Computed values

Compound & Symmetry & System & Theory & Remark & Result & expt. \\
\hline
Mn6FeCoNi4 & I4/mmm & - & optB86b-vdW & doubtful: it includes the strain energy of another functional's geometry & formation energy per atom 0.05 eV atom⁻¹ & - \\
rhombohedral Sn$_5$Ge$_4$Si & R3m & - & r2SCAN & - & formation energy per atom 0.13 eV atom⁻¹ & - \\
tetragonal Sr$_2$Cd$_2$SiGe & P4mm & with the lattice vectors of Sr$_2$Mg$_2$SiGe & r2SCAN & - & minimum optical phonon frequency ω$_{min}$ at the Γ point (imaginary modes negative) 81.94 cm⁻¹ & - \\
orthorhombic strontium orthogermanate & Ama2 & - & r2SCAN & - & volume per atom 15.5 A^3/atom & - \\
trigonal ZrSi$_2$O$_6$ & P$\bar{3}$1m & - & PBEsol & - & zero-frequency electronic refractive index (directional average) 2.057; double refraction (n$_e$ − n$_o$) 0.067 & - \\
orthorhombic InGaTe$_5$ & Cmc2$_1$ & - & revPBE0 & - & calculated electronic band gap 1.98 eV & - \\
tetragonal PdCu$_4$ & I4/m & - & HSE06 & - & volume per atom 12.6 A^3/atom & PdCu4 (P42/m): volume = 12.44 Å³/atom (diffraction) \\
L12 Pt$_3$In & Pm$\bar{3}$m & uniaxial strain ε = +1.2% along [001] & PBEsol & - & calculated electronic band gap 0.00 eV & unstrained Pt3In (Cu3Au type, Pm-3m): band gap = 0 eV (a metal, no gap) \\
hexagonal NaBC & P6$_3$/mmc & - & LDA & - & calculated minimum direct band gap 0.929 eV & - \\
cubic ScHfCo$_4$ & F$\bar{4}$3m & - & r2SCAN+rVV10 & - & mean density of states in a window of roughly ±0.2 eV centred on E$_F$ 1.044 states/eV per atom & - \\
trigonal ZnNbF$_6$ & P312 & external pressure of 5 GPa & r2SCAN & - & volume per atom 11.8 A^3/atom & - \\
rhombohedral GaBP$_2$ & R3m & +3% uniaxial deformation along [1$\bar{1}$00], cell otherwise fixed & r2SCAN+D3(BJ) & - & strain energy per atom 9.151 meV per atom; applied uniaxial stress (σ > 0 for tension) 6.082 GPa & - \\
hexagonal MnCoGe & P63/mmc & - & HSE03 & - & mean density of states in a window of roughly ±0.2 eV centred on E$_F$ 0.347 states/eV per atom; spin polarization near the Fermi level -21.26 %; largest on-site spin moment 3.971 μB & ordered moment = 2.4 μB (hexagonal Ni2In-type, for Mn, NMR) \\
zinc-blende aluminium arsenide & F$\bar{4}$3m & +2% isotropic strain within the (111) plane & GFN1-xTB (tight binding) & - & strain energy per atom 6.612 meV per atom; avg. in-plane stress (+ = tension) 2.375 GPa & - \\
Mg2SSe & R-3m & -1% biaxial strain in the (0001) plane & optB88-vdW & - & strain energy per atom 1.774 meV per atom; avg. in-plane stress (+ = tension) -1.515 GPa & - \\
tetragonal BaPt$_2$Zn$_2$ & I4/mmm & applied [100]–[001] shear of +3.38% & r2SCAN & - & average distance from each atom to its closest neighbor 2.722 Å; minimum distance from Pt to its nearest neighbors 2.568 Å; maximum first-shell Pt–neighbour separation r$_{max}$ 2.721 Å & - \\
orthorhombic Ta$_5$Pt$_3$ & Cmmm & - & r2SCAN+SOC & - & mean density of states in a window of roughly ±0.2 eV centred on E$_F$ 0.701 states/eV per atom & - \\
rhombohedral InAl$_4$N$_5$ & R$\bar{3}$m & - & r2SCAN & - & formation energy per atom -1.09 eV atom⁻¹ & - \\
cubic strontium nickelate & - & - & rev-vdW-DF2+SOC & doubtful & net magnetic moment μ 0.21 μB/atom & - \\
cubic AuIn$_2$ & Fm$\bar{3}$m & uniaxial strain ε = -0.8% along [111] & LDA & - & calculated electronic band gap 0.00 eV & unstrained AuIn2 (Fm-3m): band gap = 0 eV (a metal, no gap) \\
trigonal MgCdHgTe$_3$ & P3m1 & - & PBEsol & - & B$_0$ 40 GPa & - \\
orthorhombic barium silicide & - & - & r2SCAN & - & maximum first-shell Si–neighbour separation r$_{max}$ 2.416 Å & - \\
orthorhombic WCoPt & Imm2 & +2% uniaxial deformation along [010], cell otherwise fixed & HSE06 & - & mean density of states in a window of roughly ±0.2 eV centred on E$_F$ 0.461 states/eV per atom; mean Fermi velocity ⟨v$_F$⟩ 6.643 10⁵ m/s; strain energy per atom 7.285 meV per atom; applied uniaxial stress (σ > 0 for tension) 8.471 GPa & - \\
trigonal MoVS$_3$Se & P3m1 & - & SCAN+rVV10 & - & net magnetic moment μ 0.16 μB/atom & - \\